Calculated properties

According to DFT (PBEsol), tetragonal Sc3S4 in #139 (+0.8% biaxial strain in the (100) plane) has a volume of 19.2 Å³ per atom.
At the MS0 level, MgZn3Te4 in Amm2 shows a computed band gap of 1.67 eV. In the lab, MgZn3Te4 (alloy, F-43m) shows a band gap of 2.4 eV (UV-vis-NIR transmittance).
At the rVV10 level, 1T-Gd2CCl2 (remark: without LO-TO splitting) shows a top optical phonon of 479 cm⁻¹.
According to DFT-LDA, orthorhombic NbPt2 in #71 has a density of states within about 0.2 eV of the Fermi level of 0.527 states/eV per atom and a mean Fermi velocity of 6.360 10⁵ m/s.
According to r2SCAN meta-GGA, Re4S4Te3Se in R3m (+1% biaxial strain in the (0001) plane, other dimensions held) has an energy relative to the unstrained cell of 2.641 meV/atom and a mean in-plane stress, positive in tension of 1.959 GPa.
According to TM, rhombohedral CuInTe2 in #160 (remark: doubtful: it includes the strain energy of another functional's geometry) has an energy of formation of -0.13 eV per atom. In experiments on CuInTe2 (I-42d), the formation enthalpy is -107.1 kJ/mol.
At the AM05 level, Ba3La4Se9 in R3 (remark: doubtful: it includes the strain energy of another functional's geometry) shows an energy of formation of -2.01 eV per atom.
According to PET-OMat-S (machine-learned potential), GaAl3N2P2 in P3m1 has a shear modulus (Hill average) of 51.91 GPa, a Young's modulus (Hill average) of 133.6 GPa, an elastic constant C11 of 163.0 GPa, an elastic constant C12 of 58.07 GPa, an elastic constant C13 of 71.72 GPa and an elastic constant C33 of 225.6 GPa.
According to r2SCAN meta-GGA, monoclinic NaAgGa2S2Te2 in #5 (on the lattice of NaAgAl2S2Te2) (remark: without LO-TO splitting) has a top optical phonon of 340 cm⁻¹.
At the r2SCAN meta-GGA level, rhombohedral MgFeF6 in #148 (+2.4% biaxial strain in the (0001) plane) shows a shortest distance from Mg to its first shell of neighbours of 1.985 Å and a longest distance from Mg to its first shell of neighbours of 1.985 Å.
At the DFT-LDA level, orthorhombic Li2CdSiSe2Te2 in #42 shows a hole mass (harmonic mean over directions) of 0.646 m_e, a shear modulus (Hill average) of 13.61 GPa, a Young's modulus (Hill average) of 36.32 GPa, a Poisson's ratio (Hill average) of 0.334 and a longitudinal speed of sound in a polycrystal of 3.425 km/s.
At the r2SCAN meta-GGA level, cubic antiperovskite Ca3GeO (at 8 GPa) (remark: without LO-TO splitting) shows a top optical phonon of 430 cm⁻¹.
At the HSE06 hybrid DFT level, monoclinic Ca2VN3 in #15 shows a volume of 14.2 Å³ per atom.
According to rVV10, monoclinic Sb2OSSe in #12 has a mean electron mass of 0.27 electron masses.
According to PET-OMat-S (machine-learned potential), hexagonal Ba2LiAuAs2 in #187 (+2% biaxial strain in the (10-10) plane) has an energy relative to the unstrained cell of 5.855 meV/atom and a mean in-plane stress, positive in tension of 1.641 GPa.
According to OFR2, orthorhombic WMoPt2 in #25 has an energy of formation of -0.30 eV per atom.